First-principles data

According to PBEsol, Hf3TiO8 in Cmmm has a lattice parameter a of 7.008 Å, a b of 9.932 Å, a unit cell dimension c of 3.520 Å, a density of 9.643 g/cm^3 and an average nearest-neighbor distance of 2.125 Å.
According to MACE-MPA-0 (machine-learned potential), Ca5CdO6 in Cm has a ΔEf of -2.72 eV per atom.
According to MACE-MPA-0 (machine-learned potential), Ni1 Ru1 in #123 has a ΔEf of 0.18 eV per atom.
Experimentally, ZnTe (P63mc) has a = 4.31, c = 7.09 Å (hexagonal high-temperature form, high-temperature form, above 430 C). Experimentally, ZnTe (zincblende, F-43m) has a density of 5.64 g/cm³. According to PBEsol, hexagonal zinc telluride in #186 has a density of 5.742 g/cm^3, an average nearest-neighbor distance of 2.625 Å, a lattice parameter a of 4.278 Å, a unit cell dimension c of 7.042 Å and an average Zn-site bond length (4 nearest neighbors) of 2.627 Å.
According to MACE-MPA-0 (machine-learned potential), Al2 As5 B2 In4 Sb3 in #38 (+1.12% [100]/[010] shear strain) has an energy difference ΔE with respect to the unstrained lattice of 0.138 meV/atom and a shear stress component of 0.152 GPa.
At the r²SCAN level, C14 YOs2 (-3% (0001) biaxial strain) shows a strain perpendicular to the (0001) plane of 3.026 %.
At the PET-OMat-S (machine-learned potential) level, N2 P2 Si3 in #11 (remark: without LO-TO splitting) shows a highest-frequency Γ mode without LO–TO splitting of 972 1/cm.
At the PBE level, hafnium zirconate in #59 (ε_[001] = -0.8%, uniaxial) shows a lattice parameter a of 3.608 Å, a b of 3.608 Å, a unit cell dimension c of 10.43 Å, a density of 8.165 g/cm^3, an average nearest-neighbor distance of 2.075 Å and a shortest Zr–X distance (X in the first shell) of 2.079 Å.
According to PBE+U, BaNiAlF7 in C2/c has a magnetic moment per atom of 0.20 μB/atom.
At the PBE level, Al2 As8 Ga3 In3 in #156 (+2.4% (0001) biaxial strain) shows an atomic volume of 26.9 Å³/atom.
At the PBE level, In4PAsSb2 in Aem2 (remark: doubtful: it includes the strain energy of another functional's geometry) shows a ΔE vs. I-4 order of 0.850 meV/atom.
At the PBEsol level, Pb2Cd2S3Se in P3m1 shows a me* of 0.28 mₑ.
According to PBEsol, RuCoPd2Si8 in P4mm (+3% biaxial strain in the (001) plane) has a density of electronic states g(E) within roughly 0.4 eV on either side of the Fermi level of 0.299 states/eV per atom, an energy difference ΔE with respect to the unstrained lattice of 7.783 meV/atom and an avg. in-plane stress (+ = tension) of 2.429 GPa.
At the HSE06 level, Hf2 Nb1 O8 Ti1 in #3 (ε_[010] = +1.5%, uniaxial) shows a largest single-site spin moment (m_max) of 0.779 μB.
In the lab, unstrained GaSe (P63/mmc) shows a band gap of 2.0 eV. According to GW (G₀W₀@PBE), β-gallium monoselenide in #194 (+2.4% (0001) biaxial strain) (remark: doubtful: the result may have an error that comes from the set-up or the analysis) has a calculated band-gap energy of 1.04 eV.
At the PBE+D3(BJ) level, Se4 Sn1 V1 in #164 (biaxially strained by -3.6% in the (0001) plane, cell otherwise fixed) shows an average nearest-neighbor distance of 2.578 Å, a shortest Se–X distance (X in the first shell) of 2.512 Å and a longest Se–X distance (X = first-shell neighbor) of 2.644 Å.